Calculated properties

Q: What does r²SCAN+U give for wolframite-type magnesium tungsten oxide?
A: The bulk modulus is 150 GPa.
In the lab, it shows a bulk modulus of 160 GPa (wolframite, powder, high-pressure x-ray diffraction).

Q: What does r2SCAN give for triclinic barium hexatitanate (No. 2)?
A: The G is 70 GPa and the Young modulus is 180 GPa.

Task: estimate the r2SCAN result for monoclinic FeMgN4Si2 (No. 4).
Answer: bulk modulus 195 GPa

Q: What does r2SCAN give for monoclinic niobium(IV) oxide (No. 14)?
A: The ΔEf is -2.8 eV per atom.
Measurements on NbO2 (I41/a) find a formation enthalpy of -796.2 kJ/mol, or -2.751 eV/atom (298 K).

Q: What does r2SCAN give for cubic NiPd3Sc4 (No. 229)?
A: The bulk modulus is 120 GPa.

Q: What does r2SCAN give for the point defect H_{i} in trigonal GaN36Zn16Zr18 (No. 156)?
A: The H binding energy (one added atom) is 2.07 eV, the relaxation volume Ω_rel of an interstitial hydrogen atom is 0.2 Å3 and the M_tot(host cell + one H atom) − M_tot(host cell) is 0.00 Bohr magnetons.

Q: What does r2SCAN give for the (0001) surface of Pd3Al4Ge (R-3m)?
A: The specific surface energy is 1.2 J/m².

Q: What does r2SCAN give for tetragonal Ag2CuTi (No. 129)?
A: The net magnetic moment μ is 0.0 μB/atom.